Computed values

WC run on copper monosulfide (CuS) (P4_2/mmc) finished: DOS within ~0.2 eV of EF = 0.382 states/eV per atom, average vF = 6.372 10⁵ m/s
DFT-PBEsol run on MgZn3Te4 (P6_3mc) finished: harmonic average of the effective mass of holes over crystal directions = 0.270 m_e
r2SCAN0 run on alpha-PbO2-type tin dioxide (Pbcn) finished: theoretical min. direct gap = 3.746 eV; vs measured: SnO2 (Pbcn): band gap = 3.74 eV (film, optical transmission)
DFT-PBEsol run on In2GeSiO7 (Cm) finished: V/N = 12.5 Å³ per atom
DFT-PBE run on Li3Co4O4F3 (I4/mmm), -2% biaxial strain in the (001) plane finished: V/N = 9.1 Å³ per atom
DFT-PBE run on AlGaAs2 (Cm), Cm order with 56% unlike pairs (remark: doubtful: it includes the strain energy of another functional's geometry) finished: relative energy taking the Cm atomic ordering with 44% unlike-species pairs as zero = 0.507 meV atom⁻¹
GFN1-xTB (tight binding) run on Ga5NP3As (Imm2) finished: Hill-averaged shear modulus GH = 37.34 GPa, Young's modulus (Voigt–Reuss–Hill average) = 94.94 GPa, VRH Poisson's ratio = 0.271, Vickers hardness (empirical model) = 5.638 GPa, polycrystalline longitudinal sound velocity = 5.287 km s⁻¹, transverse elastic wave velocity in the polycrystal = 2.962 km s⁻¹
MACE-MPA-0 (machine-learned potential) run on Sn3S2Se (P-3m1), strained +5.4% in shear between [0001] and [1-100] finished: strain energy Es = 8.148 meV atom⁻¹, σ_shear = 1.884 GPa
DFT (LDA) run on InGaPAs (P3m1) finished: V/N = 23.3 Å³ per atom
revPBE run on Ta2NbMoC4 (C2/m), +1.5% biaxial strain in the (100) plane finished: DOS within ~0.2 eV of EF = 0.305 states/eV per atom
DFT-PBEsol run on ScAlIn2O6 (R3), -1.5% uniaxial strain along [0001] finished: average electron effective mass = 0.32 m_e
PET-MAD-S 1.6 (machine-learned potential) run on Ga3N2As (P3m1) finished: V/N = 14.6 Å³ per atom
DFT-PBEsol run on TiHf (P4/mmm) finished: E_form = 0.09 eV per atom
DFT-r2SCAN run on La4LuSc3O12 (P-1), strained +4.5% in shear between [010] and [100] finished: average distance from each atom to its closest neighbor = 2.162 angstrom, minimum distance from Sc to its nearest neighbors = 2.058 angstrom, longest Sc–neighbour distance in the first coordination sphere = 2.175 angstrom
DFT-HSE06 run on Sr2HfPbO6 (Amm2) finished: theoretical band-gap energy = 2.36 eV
DFT (LDA) run on HfWTi2O8 (Cm) finished: V/N = 12.4 Å³ per atom